First-principles data

Zr2S (P63/mmc) was studied in PET-OMat-S (machine-learned potential) (remark: without LO-TO splitting), where its highest phonon wavenumber at q = 0 (without LO–TO splitting) equals 314 cm⁻¹.

TiSi<sub>3</sub>C<sub>4</sub> (P3m1, No. 156) was studied in r2SCAN (remark: without LO-TO splitting), where its highest phonon wavenumber at q = 0 (without LO–TO splitting) equals 874 cm⁻¹.

zirconium ditelluride (R-3m, No. 166) ((0001) plane strained biaxially by -1%) was studied in BEEF-vdW (remark: without LO-TO splitting), where its highest phonon wavenumber at q = 0 (without LO–TO splitting) equals 207 cm⁻¹.

CsHgBiBr<sub>3</sub>Cl<sub>3</sub> (P1, No. 1) was studied in r2SCAN (remark: without LO-TO splitting), where its highest phonon wavenumber at q = 0 (without LO–TO splitting) equals 244 cm⁻¹.

HfZr<sub>2</sub>N (C2, No. 5) was studied in r2SCAN (remark: without LO-TO splitting), where its highest phonon wavenumber at q = 0 (without LO–TO splitting) equals 506 cm⁻¹.

Within HSE06, Ba<sub>3</sub>Ca<sub>3</sub>Bi<sub>2</sub>SbH<sub>3</sub> (R32, No. 155) (P = 8 GPa) (remark: without LO-TO splitting) is found to have a highest phonon wavenumber at q = 0 (without LO–TO splitting) of 1167 cm⁻¹.

Cs<sub>2</sub>SnHgCl<sub>6</sub> (R-3, No. 148) (at the lattice parameters of Cs<sub>2</sub>SnHgBr<sub>6</sub>) was studied in PBEsol (remark: doubtful; without LO-TO splitting), where its highest phonon wavenumber at q = 0 (without LO–TO splitting) equals 174 cm⁻¹.

Within PBEsol, IrNiSn<sub>4</sub> (P4/mmm, No. 123) (remark: without LO-TO splitting) is found to have a highest phonon wavenumber at q = 0 (without LO–TO splitting) of 185 cm⁻¹.

Within r2SCAN, Fr<sub>2</sub>Cs<sub>6</sub>Te<sub>3</sub>Se (Fmm2, No. 42) (remark: without LO-TO splitting) is found to have a highest phonon wavenumber at q = 0 (without LO–TO splitting) of 86 cm⁻¹.

Sn5Ge2Pb3 (Imm2) was studied in r2SCAN (remark: without LO-TO splitting), where its highest phonon wavenumber at q = 0 (without LO–TO splitting) equals 211 cm⁻¹.

Within PET-OMAD-S (machine-learned potential), AuCuAl<sub>2</sub>O<sub>4</sub> (P-6m2, No. 187) (P = 4 GPa) (remark: without LO-TO splitting) is found to have a highest phonon wavenumber at q = 0 (without LO–TO splitting) of 782 cm⁻¹.

Within PBEsol, ZrTiGe<sub>2</sub>O<sub>8</sub> (Immm, No. 71) (P = 5 GPa) (remark: without LO-TO splitting) is found to have a highest phonon wavenumber at q = 0 (without LO–TO splitting) of 833 cm⁻¹.

Cs<sub>2</sub>Ag<sub>2</sub>SeTe (P-6m2, No. 187) was studied in MACE-MPA-0 (machine-learned potential) (remark: without LO-TO splitting), where its highest phonon wavenumber at q = 0 (without LO–TO splitting) equals 149 cm⁻¹.

krypton (P6<sub>3</sub>/mmc, No. 194) (P = 3 GPa) was studied in r2SCAN+D3(BJ) (remark: without LO-TO splitting), where its highest phonon wavenumber at q = 0 (without LO–TO splitting) equals 107 cm⁻¹.

Within PBEsol, LaAgNiZn (R3m) (remark: without LO-TO splitting) is found to have a highest phonon wavenumber at q = 0 (without LO–TO splitting) of 202 cm⁻¹.

Within PBEsol, TaTi<sub>2</sub>N<sub>3</sub> (R32, No. 155) (remark: without LO-TO splitting) is found to have a highest phonon wavenumber at q = 0 (without LO–TO splitting) of 586 cm⁻¹.

Within Stillinger-Weber (force field), CdZnSeTe (P3m1, No. 156) (-4.5% (0001) biaxial strain, out-of-plane dimension fixed) (remark: without LO-TO splitting) is found to have a highest phonon wavenumber at q = 0 (without LO–TO splitting) of 337 cm⁻¹.

Within PBEsol, Cd<sub>4</sub>Zn<sub>3</sub>S<sub>6</sub>Se (R3m, No. 160) (remark: without LO-TO splitting) is found to have a highest phonon wavenumber at q = 0 (without LO–TO splitting) of 331 cm⁻¹.

Within PBEsol, In<sub>2</sub>GaAlSb<sub>4</sub> (Cm, No. 8) (remark: without LO-TO splitting) is found to have a highest phonon wavenumber at q = 0 (without LO–TO splitting) of 300 cm⁻¹.

In<sub>2</sub>Te<sub>2</sub>BrI (Cm, No. 8) was studied in PET-OMat-S+D3(BJ) (machine-learned potential) (remark: without LO-TO splitting), where its highest phonon wavenumber at q = 0 (without LO–TO splitting) equals 220 cm⁻¹.

Experiment gives unstrained ZrO2 (tetragonal, P42/nmc) a highest zone-centre phonon of 648 cm⁻¹ (powder, Raman spectroscopy). Within r2SCAN, t-zirconium dioxide (shear strain of +3% between the [100] and [001] directions) (remark: without LO-TO splitting) is found to have a highest phonon wavenumber at q = 0 (without LO–TO splitting) of 649 cm⁻¹.

Hf<sub>3</sub>NbCN<sub>3</sub> (Pm-3m, No. 221) was studied in SevenNet-l3i5 (machine-learned potential) (remark: without LO-TO splitting), where its highest phonon wavenumber at q = 0 (without LO–TO splitting) equals 557 cm⁻¹.

Cu<sub>2</sub>Au<sub>2</sub>Ag (C2/c, No. 15) (+1.5% (001) biaxial strain, out-of-plane dimension fixed) was studied in PET-OMat-S (machine-learned potential) (remark: without LO-TO splitting), where its highest phonon wavenumber at q = 0 (without LO–TO splitting) equals 186 cm⁻¹.

TaSi4C3Ge2 (Cm) was studied in PET-OMAD-S (machine-learned potential) (remark: without LO-TO splitting), where its highest phonon wavenumber at q = 0 (without LO–TO splitting) equals 852 cm⁻¹.